PBEsol run on ScHf3C2O2 (P3m1) finished: average volume per atom = 12.0 Å^3/atom
HSE06 run on SrSi4O9 (C2) finished: average volume per atom = 10.9 Å^3/atom
r2SCAN run on Mn4FeRu3Ni4In4 (P-43m) finished: average volume per atom = 14.4 Å^3/atom
HSE06 run on Cd3PbTe4 (P-43m) finished: average volume per atom = 38.4 Å^3/atom
PBEsol run on ScGaInYN4 (Pm) finished: average volume per atom = 14.6 Å^3/atom
N12 run on Zr2CdN (Cmcm) finished: average volume per atom = 16.6 Å^3/atom
WC run on TaTi (P4/nmm) finished: average volume per atom = 17.2 Å^3/atom
SG4 run on Ni2In3 (P-3m1), -2.4% uniaxial strain along [0001] finished: average volume per atom = 17.2 Å^3/atom [lab value: unstrained Ni2In3 (P-3m1): volume = 17.65 Å³/atom (diffraction)]
PET-OMAD-S (machine-learned potential) run on B6N5Sb (Cm) finished: average volume per atom = 8.8 Å^3/atom
r2SCAN run on WAlSe4 (Pmmm) finished: average volume per atom = 22.1 Å^3/atom
PBEsol run on MoPd2 (Cmcm) finished: average volume per atom = 14.6 Å^3/atom
PET-MAD-S 1.6+D3(BJ) (machine-learned potential) run on C4N4O4Si (P21/c) finished: average volume per atom = 13.9 Å^3/atom
PBEsol run on HgO (R3m) finished: average volume per atom = 17.5 Å^3/atom [lab value: HgO (Imm2): volume = 16.13 Å³/atom (diffraction)]
SevenNet-0 (machine-learned potential) run on Mg3Y2LuN3O3 (C2/m) finished: average volume per atom = 13.0 Å^3/atom
HSE06 run on Na2BrI (P4/mmm), P2/m order with 67% unlike pairs finished: average volume per atom = 30.6 Å^3/atom
MACE-MPA-0+D3(BJ) (machine-learned potential) run on ordered Ga0.5Al0.5Se (P-6m2), -1% biaxial strain in the (0001) plane finished: average volume per atom = 24.4 Å^3/atom
r2SCAN+D3(BJ) run on Ca2PbBr6 (P-31m) finished: average volume per atom = 33.5 Å^3/atom
MACE-MPA-0 (machine-learned potential) run on CdSn2Se3 (I4/mmm) finished: average volume per atom = 26.4 Å^3/atom
PET-OMat-S+D3(BJ) (machine-learned potential) run on S (P-1), at 1 GPa finished: average volume per atom = 23.7 Å^3/atom [lab value: S (Fddd) at ambient pressure: volume = 25.52 Å³/atom (diffraction)]
PBEsol run on AuZnAs (P63mc) finished: average volume per atom = 20.1 Å^3/atom
PET-OMAD-S (machine-learned potential) run on hexagonal diamond (C) finished: average volume per atom = 5.6 Å^3/atom [lab value: volume = 5.66 Å³/atom (diffraction)]
r2SCAN run on Ca2PdH4 (I4/mmm) finished: average volume per atom = 12.4 Å^3/atom
PBEsol run on Ti2CrRu (Fm-3m) finished: average volume per atom = 13.9 Å^3/atom
r2SCAN run on In3Ga2As3Sb2 (I-4m2), -2.4% uniaxial strain along [100] finished: average volume per atom = 28.3 Å^3/atom